{"formula": "AgZn5", "sg": "P-62m, no. 189", "xc": "r2SCAN", "cell parameter a [Å]": 4.810, "cell length c [Å]": 4.343, "calculated density [g/cm^3]": 8.298, "mean distance to the closest neighbouring atom [Å]": 2.690, "average distance d_avg from Zn to the 12 nearest atoms [Å]": 2.735}
{"formula": "Sc6AlGaSi4", "sg": "C2/m, no. 12", "case": "ε_biax = +1.6% in the (001) plane", "xc": "r2SCAN", "cell parameter a [Å]": 5.688, "b-axis length [Å]": 14.55, "cell length c [Å]": 5.576, "calculated density [g/cm^3]": 3.448, "mean distance to the closest neighbouring atom [Å]": 2.763, "distance from aluminum to the closest atom in its first coordination shell [Å]": 2.724}
{"formula": "LiSrCuF6", "sg": "P312, no. 149", "xc": "r2SCAN", "cell parameter a [Å]": 5.112, "cell length c [Å]": 5.208, "calculated density [g/cm^3]": 3.834, "mean distance to the closest neighbouring atom [Å]": 1.962, "average distance d_avg from F to the 2 nearest atoms [Å]": 1.947}
{"formula": "BiGaO3", "sg": "Pcca, no. 54", "case": "ε_biax = -0.75% in the (010) plane", "xc": "r2SCAN", "cell parameter a [Å]": 5.391, "b-axis length [Å]": 5.173, "cell length c [Å]": 9.895, "calculated density [g/cm^3]": 7.864, "mean distance to the closest neighbouring atom [Å]": 1.917, "distance from gallium to the closest atom in its first coordination shell [Å]": 1.846, "experiment": "BiGaO3 (Pcca): a = 5.416, b = 5.133, c = 9.937 Å (time-of-flight neutron powder diffraction, on the paper's own axes)"}